First-principles data

PET-OMat-S (machine-learned potential) predicts that rhombohedral CeLaH$_{6}$ (R-3m) has a C$_{44}$ of 24.87 GPa.
DFT (PBEsol) gives rhombohedral Sn$_{2}$Pb$_{3}$S$_{2}$Se$_{3}$ (R3m) a lowest optical-branch frequency at the BZ center (negative for an imaginary mode) of 26.41 1/cm.
MACE-MPA-0 (machine-learned potential) gives orthorhombic ZrSe$_{2}$ (Pca2$_{1}$) a ΔE$_{f}$ of -1.17 eV atom⁻¹.
PBE+U gives NaNiMnO4 (Imma) a ΔE$_{f}$ of -1.58 eV atom⁻¹.
DFT (PBE) predicts that rhombohedral Al$_{2}$GaInO$_{6}$ (R3) ((10-10) biaxial strain, ε$_{∥}$ = -3%, ε$_{⊥}$ = 0) has a calculated E$_{g}$ (direct) of 3.582 eV.
DFT-LDA gives hexagonal TeMoN$_{2}$Br$_{2}$ (P-6m2) (remark: doubtful) a total magnetic moment per atom of 0.00 μB/atom.
r2SCAN meta-GGA predicts that monoclinic Cr$_{6}$LiNa$_{2}$O$_{13}$ (C2/m) has a maximum spin magnetic moment on a single atom of 2.500 Bohr magnetons.
PW91 predicts that hexagonal SnGe (P6$_{3}$mc) (under uniaxial strain of +2.4% in the [0001] direction) has a volume of 30.2 A^3/atom.
PBE0 predicts that trigonal SnAl$_{2}$CdO$_{6}$ (P-3m1) ((0001) biaxial strain, ε$_{∥}$ = +1.5%, ε$_{⊥}$ = 0) has a calculated E$_{g}$ (direct) of 1.021 eV.
DFT (PBE) predicts that monoclinic Al$_{3}$Cu (C2/m) (+2.4% [100] uniaxial strain, lateral dimensions fixed) has an electronic DOS in a window of about ±0.2 eV centered on the Fermi energy of 0.357 states/eV per atom.
r2SCAN meta-GGA gives rhombohedral Sn$_{2}$NaAs$_{2}$ (R-3m) a volume of 25.9 A^3/atom. As measured, it has a volume of 25.55 Å³/atom (diffraction).
revPBE predicts that cubic SiSn (Fm-3m) has a density of states at the Fermi level of 0.555 states/eV per atom, a ⟨v$_{F}$⟩ of 12.55 10⁵ m/s and a ΔE relative to Cm of 5.15 meV per atom.
DFT (PBEsol) gives PtAg (P-6m2) a ΔE$_{f}$ of -0.04 eV atom⁻¹.
DFT (PBEsol) predicts that GaAlS3 (R-3) has a bulk modulus of 98 GPa.
AM05 gives monoclinic GeSn$_{2}$N$_{4}$ (P2$_{1}$/m) (under uniaxial strain of -1% in the [001] direction) a volume of 15.5 A^3/atom.
r2SCAN meta-GGA gives a freestanding sheet of MoWS$_{2}$Se$_{2}$ (uniaxial ε = +3.2% along the shortest lattice translation) a CBM depth below vacuum of 4.28 eV.
PET-OMat-S (machine-learned potential) gives ScLuAl2O6 (P-3m1) a volume of 11.0 A^3/atom.
DFT-LDA predicts that a sheet of WSeTe has a CBM depth below vacuum of 3.93 eV.
DFT (PBE) predicts that orthorhombic NiFe$_{7}$B$_{4}$ (Amm2) has an electronic DOS in a window of about ±0.4 eV centered on the Fermi energy of 0.749 states/eV per atom, a spin polarization near the Fermi level of -18.80 % and a maximum spin magnetic moment on a single atom of 2.057 Bohr magnetons.
PBE+D3(BJ) predicts that CuSnO2 (P4mm) has a ΔE$_{f}$ of -0.76 eV atom⁻¹.
PW91 gives a freestanding sheet of GeSSe (remark: doubtful) an ionisation energy of 6.09 eV.
PET-OMat-S (machine-learned potential) predicts that Ga3P2As (P3m1) has a volume of 21.8 A^3/atom.
SevenNet-l3i5 (machine-learned potential) predicts that InAlPSb (R3m) has a volume of 28.5 A^3/atom.
DFT (PBE) predicts that trigonal ZnCdTe$_{2}$ (P3m1) (at a pressure of 6 GPa) has a volume of 28.9 A^3/atom.
PBE+D3(BJ) gives orthorhombic SnTeO$_{4}$ (Cmmm) (remark: without LO-TO splitting) a highest optical phonon frequency at Γ of 643 1/cm.
r2SCAN meta-GGA predicts that monoclinic Zr$_{5}$CN$_{4}$ (C2/m) (biaxially strained by +2% in the (100) plane) has an electronic DOS in a window of about ±0.2 eV centered on the Fermi energy of 0.286 states/eV per atom, a ΔE vs. the undeformed cell of 14.94 meV per atom and an average in-plane stress (tensile positive) of 9.732 GPa.
r²SCAN+rVV10 predicts that orthorhombic MoWSn$_{2}$S$_{8}$ (Pmm2) (+3% [100] uniaxial strain, lateral dimensions fixed) (remark: doubtful: a control may not isolate what it is meant to, or may not be quite as described) has an electronic DOS in a window of about ±0.4 eV centered on the Fermi energy of 0.283 states/eV per atom.
DFT (PBE) predicts that tetragonal PdCo$_{2}$Fe (P4mm) has a total magnetic moment per atom of 1.66 μB/atom.
PBE+D3(BJ) predicts that 1T-IrTe$_{2}$ (biaxially strained by +2% in the (0001) plane) has an electronic DOS in a window of about ±0.2 eV centered on the Fermi energy of 0.600 states/eV per atom, a ⟨v$_{F}$⟩ of 5.728 10⁵ m/s, a ΔE vs. the undeformed cell of 9.479 meV per atom and an average in-plane stress (tensile positive) of 3.135 GPa.
DFT (PBE) gives a freestanding sheet of SnS$_{2}$ an ionisation energy of 6.81 eV.
HSE06@PBE gives tetragonal ZnF$_{2}$ (under uniaxial strain of +1.6% in the [100] direction) a calculated energy band gap of 6.05 eV. Measurements on unstrained ZnF2 (P42/mnm) find a band gap of 7.0 eV.
PET-OMAD-S (machine-learned potential) gives Cs6OBr4 (R-3c) a volume of 41.3 A^3/atom.